LaScO3 (Imma) by DFT-PBEsol => mean atomic volume 13.1 Å³ per atom [measured: LaScO3 (Pnma): volume 13.31 Å³/atom (diffraction)]
Ta-Cu compound TaCu2 (#69) by r2SCAN+rVV10 => mean atomic volume 13.5 Å³ per atom
Ag2GeSeTe2 (#36) by DFT-r2SCAN => mean atomic volume 29.4 Å³ per atom
CaGeAs2O8 (#12) by DFT-PBEsol => mean atomic volume 12.4 Å³ per atom
yttrium gallium aluminum nitride (YGaAl3N5) (#44) by DFT (LDA) => mean atomic volume 11.6 Å³ per atom
barium zirconium tin oxide (Ba2ZrSnO6) (#225), at p = 6 GPa by DFT-r2SCAN => mean atomic volume 14.0 Å³ per atom
MgB2C2 (#58) by DFT-HSE06 => mean atomic volume 9.2 Å³ per atom
Sr6SeSTe4 (#12) by PET-MAD-S 1.6 (machine-learned potential) => mean atomic volume 34.5 Å³ per atom
Ta-V-Co-Ru compound Ta2VCo2Ru (#12) by DFT-r2SCAN => mean atomic volume 13.7 Å³ per atom
Bi2OTe2 (C2/m) by r2SCAN+D3(BJ) => mean atomic volume 29.2 Å³ per atom
Hf-V-Sn compound HfVSn (#139) by DFT-PBEsol => mean atomic volume 18.7 Å³ per atom
lithium copper carbide (LiCuC2) (#123) by DFT-HSE06 => mean atomic volume 14.1 Å³ per atom
ordered Zr0.5Ti0.5Br4 (#3) by rVV10 => mean atomic volume 30.9 Å³ per atom
PdPtAu2Cu2In2 (#21) by DFT-HSE06 => mean atomic volume 16.2 Å³ per atom
ordered BeGeP0.5As0.5Bi (#1) by DFT-PBEsol => mean atomic volume 22.5 Å³ per atom
Ru-Al compound RuAl2 (#62) by PET-OMAD-S (machine-learned potential) => mean atomic volume 13.7 Å³ per atom
Gd2S3-type yttria by DFT-PBEsol => mean atomic volume 12.5 Å³ per atom [measured: Y2O3 (Ia-3): volume 14.91 Å³/atom (diffraction)]
Pb2C (I-4m2) by DFT-HSE06 => mean atomic volume 24.6 Å³ per atom
Rb2NaAsF6 (#225) by DFT-PBEsol => mean atomic volume 16.2 Å³ per atom
Ga2Sc2AlN5 (R3m) by PET-OMat-S (machine-learned potential) => mean atomic volume 10.2 Å³ per atom
ordered Mg0.2Hg0.6Zn0.2Te (#160), at p = 4.5 GPa by DFT-PBEsol => mean atomic volume 30.2 Å³ per atom
Nb4GeC2Sb (#187) by optB88-vdW => mean atomic volume 15.3 Å³ per atom
antimony selenobromide (SbSeBr) (#160) by r2SCAN+D3(BJ) => mean atomic volume 30.2 Å³ per atom
Ba-Ni-Cu compound BaNi3Cu2 (#191) by DFT-PBEsol => mean atomic volume 14.9 Å³ per atom